DFT results

| Formula | Space group | Case | Method | Volume [Å³ per atom] | experiment |
|---|---|---|---|---|---|
| potassium orthogermanate | P-1, #2 | - | DFT-r2SCAN | 18.3 | volume = 18.37 Å³/atom (diffraction) |
| potassium sodium aluminum phosphide (K2NaAlP2) | Ibam, #72 | - | DFT-r2SCAN | 25.2 | - |
| cesium lithium lead chloride (CsLi4Pb2Cl13) | P-1, #2 | - | DFT-r2SCAN | 25.5 | - |
| Y2O2ICl | P4mm | - | r2SCAN+rVV10 | 20.5 | - |
| NaLiSe | P63/mmc | - | DFT-PBE | 20.6 | - |
| beryllium indium gallium telluride (BeInGaTe4) | I-4, #82 | - | r2SCAN+rVV10 | 30.0 | - |
| sodium barium oxide (Na8BaO5) | P-3m1, #164 | - | DFT-r2SCAN | 14.9 | - |
| copper gold scandium oxide (Cu4AuSc5O10) | C2/m, #12 | - | DFT-HSE06 | 13.0 | - |
| indium oxyfluoride | Pbcm, #57 | - | r2SCAN+rVV10 | 12.4 | InOF (Fddd): volume = 12.48 Å³/atom (diffraction) |
| La2Cu2Ga2Ge4H | P1 | no spin | DFT-r2SCAN | 18.1 | - |
| Lu2Se3 | Fddd | - | r2SCAN+rVV10 | 26.5 | - |
| gallium hafnium zirconium selenide (Ga2HfZrSe2) | P4mm, #99 | - | r2SCAN+rVV10 | 18.9 | - |
| YBi2O4I | P4/mmm, #123 | - | r2SCAN+D4 | 18.3 | volume = 18.14 Å³/atom (diffraction) |
| intermetallic ThTl3 | Pm-3m, #221 | - | DFT-r2SCAN | 27.7 | - |
| calcium gold silicide (CaAu2Si2) | I4/mmm, #139 | - | DFT-r2SCAN | 18.9 | volume = 18.70 Å³/atom (diffraction) |
| α-lithium aluminum oxide | - | - | DFT-r2SCAN | 8.0 | LiAlO2 (P41212): volume = 10.43 Å³/atom (345 K, diffraction) |
| lanthanum dioxymonocyanamide | C2/m, #12 | - | DFT-r2SCAN | 15.1 | - |
| intermetallic Mo5Sn | Cmcm, #63 | nonmagnetic calculation | DFT-r2SCAN | 17.2 | - |
| LaIrZnSnGe | P4/nmm | - | DFT-r2SCAN | 21.2 | - |
| NdOCl | P4/nmm | - | DFT (LDA) | 17.5 | volume = 18.25 Å³/atom (diffraction) |
| PbFCl-type strontium fluorobromide | - | - | r2SCAN+rVV10 | 21.5 | - |
| BaGeCl4 | C2/c | - | vdW-DF-cx | 28.0 | - |
| UMoO4F4 | P321 | - | r2SCAN+rVV10 | 16.8 | - |
| bismuth thorium iodide (BiThI7) | C2/m, #12 | - | r2SCAN+rVV10 | 44.5 | - |
| CsInZr2O6 | P-1 | - | DFT-r2SCAN | 17.4 | - |
| thortveitite-type cadmium pyroarsenate | C2/m, #12 | - | DFT-r2SCAN | 13.8 | volume = 13.55 Å³/atom (293 K, diffraction) |
| lithium erbium oxide (LiErO2) | P21/c, #14 | - | DFT-r2SCAN | 12.5 | volume = 12.66 Å³/atom (diffraction) |
| holmium nickel carbide (HoNiC2) | Amm2, #38 | - | DFT-r2SCAN | 11.9 | volume = 11.90 Å³/atom (diffraction) |
| copper platinum sulfide (CuPt6S14) | P-1, #2 | - | DFT-r2SCAN | 19.9 | - |
| lithium sodium tetraborate | Fdd2, #43 | - | DFT-r2SCAN | 9.2 | - |
| intermetallic VOs2Be | Fm-3m, #225 | - | DFT-r2SCAN | 12.4 | - |
| BaNi3ZnGa | P-6m2 | - | DFT-r2SCAN | 16.3 | - |